DFT results

Calculations on intermetallic Ta4VW in Pmmm, orthorhombic (2 + 2 superlattice) with DFT-HSE06 yield a calculated bandgap energy of 0.0 eV. Calculations on CsRbHfF4Br2 in P2/m (2 + 2 superlattice) with DFT-r2SCAN (remark: doubtful) yield a directionally averaged hole effective mass (harmonic mean) of 4.598 m_e. With PBEsol+SOC, we obtain for the manganese cobalt aluminum germanide Mn2Co4AlGe in P4/mmm, tetragonal (1 + 1 superlattice) a net magnetization of 1.1 Bohr magnetons per atom. With DFT-PBEsol, we obtain for CaMgPN3 in Cm, monoclinic (2 + 2 superlattice) an onset energy of strong light absorption (abs. coeff. 10/μm) of 4.073 eV, an optical reflectivity at a wavelength of 589 nm of 15.46 %, a refractive index at 589 nm of 2.296, an absorption index k at 589 nm of 0.000, a refractive index at 193 nm of 2.457 and an absorption index k at 193 nm of 1.143. Calculations on ordered Mo0.5W0.5Co4Pt in P-4m2, tetragonal (1 + 1 superlattice) with r2SCAN+rVV10 (remark: doubtful: it includes the strain energy of another functional's geometry) yield a heat of formation of 0.0 eV/atom. Calculations on the cadmium nickel tin nitride CdNiSn2N4 in I-4, tetragonal (1 + 1 superlattice) with DFT-HSE06 yield a calculated bandgap energy of 0.0 eV. With AM05, we obtain for the silver boride Ag2B in P63/mmc, hexagonal (remark: doubtful: it includes the strain energy of another functional's geometry) a heat of formation of 0.7 eV/atom. Calculations on ordered Ba0.5Sr0.5Mg3Ag2 in Pmmm, orthorhombic (1 + 1 superlattice) with DFT-r2SCAN yield a heat of formation of -0.2 eV/atom. With GFN1-xTB (tight binding), we obtain for hexagonal gallium phosphide an average volume per atom of 23 Å³/atom. Experimentally, GaP (F-43m) has a volume of 20.24 Å³/atom (diffraction). With MACE-MPA-0 (machine-learned potential), we obtain for YErPd2As2P2 in P4mm, tetragonal (1 + 1 superlattice) a heat of formation of -1.0 eV/atom. Calculations on Y6Ga2CN in P4/mmm, tetragonal (1 + 1 superlattice) with DFT-HSE06 yield a calculated bandgap energy of 0.0 eV. With DFT-PBEsol, we obtain for the strontium lithium phosphide SrLiP in P-6m2, hexagonal a heat of formation of -0.9 eV/atom. With SevenNet-0 (machine-learned potential), we obtain for ordered NbTaAl0.5Ga0.5 in P-3m1, trigonal (2 + 2 superlattice) a heat of formation of -0.2 eV/atom. With DFT (LDA), we obtain for Pd4Si in Cmmm a calculated bandgap energy of 0.0 eV. Calculations on intermetallic TiRhNi4 in F-43m, cubic with optB88-vdW yield a calculated bandgap energy of 0.0 eV. Calculations on intermetallic VRh in Cmmm, orthorhombic with DFT-HSE06 yield a calculated bandgap energy of 0.0 eV. Calculations on the cobalt lithium gallium germanide Co4LiGaGe2 in P4/nmm, tetragonal (2 + 2 superlattice) with optPBE-vdW yield a net magnetization of 0.1 Bohr magnetons per atom. Calculations on Hf6GeBi2 in P-6, hexagonal with DFT-r2SCAN (remark: doubtful) yield an average volume per atom of 22 Å³/atom. With WC, we obtain for ordered TlKSe0.5S0.5 in Pmc21, orthorhombic (1 + 1 superlattice) an electron effective mass m* of 0.56 m_e. Calculations on the barium magnesium zinc nitride Ba2MgZnN in P4/mmm, tetragonal with DFT-PBEsol yield a mean density of states in a window of roughly ±0.4 eV centred on E_F of 0.643 states/eV per atom. With RPA@r2SCAN, we obtain for Ag2SnAs2 in P-3m1 a heat of formation of 0.1 eV/atom. With BLYP, we obtain for HgGeBi2 in I-42d, tetragonal a mean density of states in a window of roughly ±0.4 eV centred on E_F of 0.241 states/eV per atom. With HISS, we obtain for FeCo2Ir2ZnGa2 in P4mm, tetragonal (1 + 1 superlattice) a calculated bandgap energy of 0.0 eV. Calculations on RuBC in P21/m (2 + 2 superlattice) with AM05 yield a mean density of states in a window of roughly ±0.4 eV centred on E_F of 0.421 states/eV per atom.